DFT results

PbSi3CGe3 (Cm) by PET-MAD-S 1.6 (machine-learned potential) → formation energy 0.26 eV/atom
WC-type NbN (P-6m2), on the lattice of WN by GGA-PBE → bulk modulus 395 GPa [lab value: unstrained NbN (hexagonal epsilon, P63/mmc): bulk modulus = 373 GPa (ceramic, 300 K, ultrasonic measurements)]
LaMg2Ge2 (#164), with the lattice vectors of LaAl2Ge2 by GGA-PBEsol → mean distance to the nearest neighbour 2.697 Å, mean distance from the Mg site to its 4 nearest neighbours 2.646 Å
alpha-SnO (#129), ε_biax = +1.5% in the (001) plane by r²SCAN+rVV10 (remark: without LO-TO splitting) → highest zone-center phonon 452 cm-1
InAl2Sb3 (#156) by LDA → lowest optical phonon at the zone centre (negative if imaginary) 36.62 cm⁻¹
Ni3CoN (#160) by GGA-PBE → formation energy 0.25 eV/atom
BaAu3Ga4 (P4/mmm) by LDA → density of states within about 0.2 eV of the Fermi level 0.426 states/eV per atom
TiTa (Cmmm) by GGA-PBEsol → volume 17.0 Å³/atom
NaAlNb2O6 (#123) by GGA-PBE → density of states within about 0.2 eV of the Fermi level 0.175 states/eV per atom
InSc2F9 (#65) by GGA-PBEsol (remark: without LO-TO splitting) → highest zone-center phonon 626 cm-1
Cd2SnGeAs4 (#39) by GGA-PBEsol → volume 26.7 Å³/atom
Ba4As3 (I-43d) by GGA-PBEsol → formation energy -1.09 eV/atom
w-BN, (0001)-plane biaxial strain: +3%, cell clamped out of plane by GGA-PBE → static dielectric constant 7.2 [lab value: unstrained BN (phase not stated): static permittivity = 7.1]
MgMn2V2O8 (#38) by PBE+U → formation energy -2.39 eV/atom
WSeTe, atomically thin sheet by GGA-PBEsol → calculated band gap 0.00 eV
PtSi (#194) by PET-MAD-S 1.6 (machine-learned potential) → volume 15.8 Å³/atom [lab value: PtSi (Pnma): volume = 14.95 Å³/atom (diffraction)]
CaCdSn (P-62m) by MACE-MPA-0 (machine-learned potential) → formation energy -0.51 eV/atom
AuPdSn2 (#164) by r²SCAN+SOC → formation energy -0.33 eV/atom
Ta2O5 (#59), ε_biax = +1.5% in the (100) plane by GGA-PBE → lattice constant a 3.826 Å, lattice constant b 13.32 Å, lattice constant c 3.964 Å, density 7.263 g/cm³, mean distance to the nearest neighbour 1.909 Å, shortest distance from O to its first shell of neighbours 1.859 Å [lab value: unstrained Ta2O5 (α, tetragonal): density = 8.37 g/cm³]
TiHfSi (#194) by GGA-PBEsol → bulk modulus 149 GPa
GaAlN2 (#31) by GGA-PBEsol → calculated band gap 2.90 eV
Sr3O2Te (#164) by GGA-PBEsol → volume 22.2 Å³/atom
GdGa3O6 (#146) by GGA-PBE → magnetic moment 0.70 μB/atom
Hg3SSeTe (#156) by PET-OMat-S+D3(BJ) (machine-learned potential) → volume 30.1 Å³/atom
HfZr3O8 (Pmm2), +2.4% biaxial strain in the (100) plane by PBE0@PBE → calculated smallest direct gap 6.916 eV
Ga5AlP5As (#8), ε_biax = -0.5% in the (001) plane by LDA (remark: doubtful) → electron effective mass 0.25 m_e
BaPbSn2O6 (#121) by MACE-MPA-0 (machine-learned potential) (remark: without LO-TO splitting) → highest zone-center phonon 650 cm-1
LiBiSe2 (#99) by PET-OMAD-S+D3(BJ) (machine-learned potential) → volume 23.1 Å³/atom
filled skutterudite CeRu4P12, pressure: 4 GPa by MACE-MPA-0 (machine-learned potential) (remark: without LO-TO splitting) → highest zone-center phonon 426 cm-1
SrCuGaP2 (#119) by WC → formation energy -0.60 eV/atom
In2TeSe (Cm) by PBE+D3(BJ) → volume 28.3 Å³/atom
MgS (#186) by SevenNet-l3i5 (machine-learned potential) → volume 23.1 Å³/atom [lab value: MgS (Fm-3m): volume = 17.61 Å³/atom (diffraction)]